sellaite (magnesium fluoride), -3.6% biaxial strain parallel to (001)
functional: GGA-PBEsol
cell volume per atom: 10.5 Å^3/atom
measured: unstrained MgF2 (P42/mnm): volume = 10.73 Å³/atom (diffraction)

In2NAs (space group P-4m2)
functional: SCAN
cell volume per atom: 21.2 Å^3/atom

Fe₂Mn₂N (space group #65)
functional: GGA-PBEsol
cell volume per atom: 10.1 Å^3/atom

Cd3Zn2S3Se2 (space group Cm), +0.75% uniaxial strain along [001]
functional: r2SCAN meta-GGA
cell volume per atom: 24.2 Å^3/atom